DFT results

Q: What does DFT-PBE give for RbH2PO4 in I-42d?
A: The enthalpy of formation is -1.82 eV per atom.
Measurements on it find a formation enthalpy of -1562.9 kJ/mol (298 K).

Q: What does vdW-DF3-opt2 give for CoS2 in Pa-3?
A: The elastic tensor component C$_{33}$ is 238 GPa, the elastic tensor component C$_{44}$ is 77.3 GPa and the elastic tensor component C$_{66}$ is 77.3 GPa.

Task: estimate the PBE0 result for scheelite-type CaWO$_4$.
Answer: ω$_{max}$(Γ) with LO-TO splitting 949 1/cm

Q: What does r2SCAN+D4 give for WTe$_2$ in Pmn2$_1$?
A: The volume per atom is 26.6 A^3/atom.

Q: What does revTPSS give for AlB2-type TiB$_2$ in P6/mmm?
A: The volume per atom is 8.4 A^3/atom.
Experimentally, TiB2 (P6/mmm) has a volume of 8.59 Å³/atom (diffraction).

Task: estimate the DFT (LDA) result for kagome CsTi$_3$Bi$_5$.
Answer: enthalpy of formation -0.36 eV per atom

Q: What does optB88-vdW give for tetragonal scheelite BiVO4 in I41/a?
A: The enthalpy of formation is -2.19 eV per atom.

Q: What does DFT (LDA) give for CrB-type YSi in Cmcm?
A: The enthalpy of formation is -0.94 eV per atom.
In the lab, it shows a formation enthalpy of -0.698 eV/atom (298 K).

Q: What does PBE+D3 give for VCl3 in R-3?
A: The magnetization M is 0.50 μ_B/atom.

Q: What does vdW-DF2 give for cubic Ag$_3$PO$_4$?
A: The theoretical direct gap E$_g$^dir is 0.30 eV.

Q: What does PBE0 give for YbVO4 in I41/amd?
A: The μ$_{spin}$(Yb) is 0.99 Bohr magnetons.

Q: What does OFR2 give for Fe3Al in Fm-3m?
A: The μ$_{spin}$(Fe) is 2.42 Bohr magnetons.
Experimentally, Fe3Al (Fm-3m) has an ordered moment of 2.14 μB (for Fe, Fe I site).

Q: What does optB86b-vdW give for AlB2-type TaB$_2$ in P6/mmm?
A: The longitudinal sound speed c$_l$ is 6.83 km s⁻¹, the transverse acoustic velocity is 4.01 km s⁻¹ and the Debye temperature T$_D$ is 629 K.
As measured, it has a Debye temperature of 452 K (calorimetric, low-temperature heat capacity).

Q: What does r2SCAN+D4 give for B32 LiIn?
A: The K$_0$ is 41 GPa.
Experiment gives LiIn (Fd-3m) a bulk modulus of 39 GPa (NaTl type).

Task: estimate the PBE0 result for Ba$_2$GdInTe$_5$ in Cmc2$_1$.
Answer: lattice constant a 4.566 Å, b-axis length 20.576 Å and lattice parameter c 14.237 Å
Experiment gives it a = 4.501 Å (153 K, X-ray diffraction, on the paper's own axes).

Q: What does DFT-HSE06 give for B20 MnSi?
A: The lattice constant a is 4.743 Å.
Experimentally, it has a = 4.558 Å (B20, powder, 298 K, XRD Rietveld refinement).

Task: estimate the revPBE result for SbTeI in C2/m (remark: it relaxed far from the starting structure).
Answer: lattice constant a 19.453 Å, b-axis length 4.366 Å, lattice parameter c 11.656 Å and angle between the a and c axes 139.39 degrees
As measured, it has a = 13.698, b = 4.229, c = 9.191 Å (monoclinic, single crystal, single-crystal XRD, on the paper's own axes).

Task: estimate the BEEF-vdW result for zircon-type YbPO$_4$.
Answer: μ$_{spin}$(Yb) 0.75 Bohr magnetons

Q: What does optB88-vdW give for fluorite CaF$_2$?
A: The ν$_{TO}$(Γ) is 255 1/cm.
Measurements on CaF2 (Fm-3m) find a zone-centre TO phonon of 258 cm⁻¹ (fluorite, far-IR reflectance).

Task: estimate the PBEsol-1/2 result for Pb$_7$Bi$_4$Se$_{13}$ in C2/m (after r2SCAN+rVV10 structural relaxation).
Answer: theoretical direct gap E$_g$^dir 1.65 eV
When it is measured, the band gap is 0.29 eV (monoclinic).

Q: What does r2SCAN+D4 give for La$_{10}$OSe$_{14}$ in I4$_1$/acd?
A: The volume per atom is 26.8 A^3/atom.
When it is measured, the volume is 26.70 Å³/atom (293 K, diffraction).

Q: What does rVV10 give for pyrochlore Nd$_2$Zr$_2$O$_7$?
A: The volume per atom is 14.3 A^3/atom.
Experiment gives Nd2Zr2O7 (Fd-3m) a volume of 13.86 Å³/atom (diffraction).

Task: estimate the BEEF-vdW result for rock-salt LiH.
Answer: longitudinal sound speed c$_l$ 10.6 km s⁻¹, transverse acoustic velocity 7.16 km s⁻¹ and Debye temperature T$_D$ 1150 K
When LiH (Fm-3m) is measured, the longitudinal speed of sound is 10.15 km/s (polycrystal, 298 K, 7Li isotope, Voigt average of single-crystal constants, ultrasound), the transverse speed of sound is 6.83 km/s (polycrystal, 298 K, 7Li isotope, Voigt average of single-crystal constants, ultrasound) and the Debye temperature is 953 K (0 to 300 K, calorimetric, 7LiH, average over temperature range).

Q: What does r2SCAN+D3 give for Co3O4 in Fd-3m (remark: D3 may have made this false)?
A: The elastic tensor component C$_{33}$ is 321 GPa, the elastic tensor component C$_{44}$ is 110 GPa and the elastic tensor component C$_{66}$ is 110 GPa.